First-principles data

tetragonal ordered ZnS0.5Se0.5 (space group P-4m2) by DFT-PBE → volume 22.4 Å3/atom
bcc elemental potassium by SCAN → volume 72.5 Å3/atom [experimental value: volume = 75.62 Å³/atom (diffraction)]
hexagonal trisodium phosphide (space group P6_3/mmc), -2% biaxial strain parallel to (0001) by DFT-PBEsol → volume 22.1 Å3/atom [experimental value: unstrained Na3P (P63/mmc): volume = 23.32 Å³/atom (165 K, diffraction)]
rock-salt sodium fluoride by optB88-vdW → volume 12.7 Å3/atom [experimental value: volume = 12.49 Å³/atom (341 K, diffraction)]
tetragonal ordered ZnSe0.5Te0.5 (space group P-4m2) by Stillinger-Weber (force field) → volume 25.6 Å3/atom
tetragonal TiTaWAl5 (space group P4/mmm) by PET-OMAD-S (machine-learned potential) → volume 15.7 Å3/atom
Ti2CuAl (space group I4/mmm) by EAM (force field) → volume 16.1 Å3/atom
ReGa2 (space group P63/mmc) by DFT-PBEsol → volume 15.8 Å3/atom
C15 LaMg2 (space group Fd-3m) by DFT-r2SCAN → volume 28.3 Å3/atom [experimental value: volume = 28.49 Å³/atom (295 K, diffraction)]
half-Heusler yttrium palladium bismuthide (space group F-43m) by DFT (LDA) → volume 23.6 Å3/atom
cadmoselite (cadmium(II) selenide) by DFT-PBE → volume 29.9 Å3/atom [experimental value: volume = 28.05 Å³/atom (diffraction)]
CsCl-type ruthenium monosilicide (space group Pm-3m) by DFT-PBEsol → volume 12.3 Å3/atom